Calculated properties

[DFT-r2SCAN] trigonal Pd3P2S8 (No. 164): a = 7.055 Å, c-axis lattice parameter = 7.317 Å [measured: a = 6.836, c = 7.239 Å (diffraction)]
[RPBE] tetragonal Cu3SbSe4 (No. 121): formation enthalpy = -0.1 eV/atom [measured: formation enthalpy -178.6 kJ/mol (powder, 298 K, EMF)]
[DFT-PBE] KAg2SbS3 (P-1): formation enthalpy = -0.5 eV/atom
[vdW-DF2] Tl2Te (C2/c) (remark: it relaxed far from the starting structure): a = 17.091 Å, cell parameter along the b axis = 9.643 Å, c-axis lattice parameter = 33.251 Å, angle β between lattice vectors a and c = 100.37 °
[r²SCAN+rVV10, corrected for spin-orbit coupling] SnGeS3 (P21/c): formation enthalpy = -0.4 eV/atom
[BLYP] cubic KTaO3: cell volume per atom = 13 Å³/atom [measured: volume 12.69 Å³/atom (298 K, diffraction)]
[DFT-PBEsol] cubic NdPt2 (No. 227): cell volume per atom = 19 Å³/atom [measured: volume 18.98 Å³/atom (diffraction)]
[HSE06+D3] hcp Cd: bulk modulus K = 64 GPa [measured: bulk modulus 46.7 GPa (298 K, isothermal)]
[SCAN] orthorhombic BiSeI (No. 62): formation enthalpy = -0.4 eV/atom [measured: formation enthalpy -27.2 kcal/mol (vapour pressure measurement)]
[PET-OMATPES (a learned potential that was trained on r²SCAN), at its own relaxed structure and not DFT's] monoclinic BeAl6O10 (No. 14): formation enthalpy = -3.3 eV/atom [measured: BeAl6O10 (phase not stated): formation enthalpy -5624 kJ/mol (298 K)]
[DFT-HSE06] hexagonal La5Ge3 (No. 193): a = 9.038 Å, c-axis lattice parameter = 6.954 Å [measured: a = 8.96, c = 6.8 Å (hexagonal)]
[r²SCAN+D4] LiBO2 (P21/c): computed bandgap energy = 6.4 eV [measured: optical gap 7.56 eV (vacuum-UV transmission cutoff)]
[r²SCAN+D4] full-Heusler LiPd2Ge: formation enthalpy = -0.6 eV/atom
[PET-MAD (a learned potential that was trained on r²SCAN), at its own relaxed structure and not DFT's] alpha-Zn3P2 (No. 137): formation enthalpy = -0.3 eV/atom [measured: formation enthalpy -0.34271 eV/atom (298 K)]
[optB86b-vdW] monoclinic ZnAs2: computed minimum vertical gap between the valence and conduction bands = 0.24 eV [measured: band gap 0.92 eV]
[HSE06+D3] monoclinic Ca4LaO(BO3)3 (No. 8): isotropic shear modulus = 42.5 GPa, Young's modulus of a randomly oriented polycrystal = 113 GPa, Poisson's ratio of a randomly oriented polycrystal = 0.324, C11 = 166 GPa, C12 = 71.2 GPa, C13 = 88.3 GPa
[DFT-r2SCAN] hexagonal Lu (No. 194): magnetic moment = 0.6 μB/atom
[revPBE+D3] monoclinic KEuGeS4 (No. 4): formation enthalpy = -1.2 eV/atom
[vdW-DF-cx] tetragonal HoAu2 (No. 139): cell volume per atom = 20 Å³/atom [measured: volume 20.15 Å³/atom (diffraction)]
[LAK] tetragonal AuI (No. 138) (remark: it relaxed far from the starting structure): formation enthalpy = -0.2 eV/atom [measured: formation enthalpy 0 eV/atom (298 K)]
[DFT-r2SCAN] tetragonal CsPb2Br5: formation enthalpy = -1.4 eV/atom
[vdW-DF3-opt2] orthorhombic Cd2SiO4 (No. 70): C33 = 269 GPa, C44 = 21.3 GPa, C66 = 39.5 GPa
[DFT-r2SCAN] 1T-TiTe2: formation enthalpy = -0.8 eV/atom [measured: formation enthalpy -50.9 kcal/mol]
[SCAN] monoclinic CeMoO4Cl (No. 7): cell volume per atom = 16 Å³/atom [measured: volume 15.71 Å³/atom (297 K, diffraction)]
[DFT-PBEsol] alpha-KHF2 (No. 140): a = 5.626 Å, c-axis lattice parameter = 6.761 Å [measured: a = 5.668, c = 6.801 Å (X-ray diffraction)]
[PBEsol+U] Gd2CuO4 (I4/mmm) (remark: of the electrons alone, at long wavelengths, on the crystal relaxed again in that, with a U of 7 eV on Cu): index of refraction = 2.63, birefringence δ = 0.649
[BLYP] tetragonal Nb5Ge3 (No. 140): formation enthalpy = -0.3 eV/atom
[rVV10] beta-BeI2: cell volume per atom = 33 Å³/atom [measured: volume 33.01 Å³/atom (diffraction)]
[MS2] rhombohedral LiSn2As2 (No. 166): longitudinal sound speed cl = 3.40 km s⁻¹, transverse speed of sound = 1.90 km s⁻¹, Debye temperature (ΘD) = 215 K
[MS2] C15b ZrNi5: magnetic moment = 0.3 μB/atom
[G₀W₀@HSE06] Tl2Hg3S4 (C2/c), on the r2SCAN+rVV10 structure: computed bandgap energy = 2.7 eV [measured: optical gap 2.05 eV (at an unstated temperature)]
[DFT-PBE] columbite MnNb2O6: cell volume per atom = 12 Å³/atom [measured: volume 11.73 Å³/atom (diffraction)]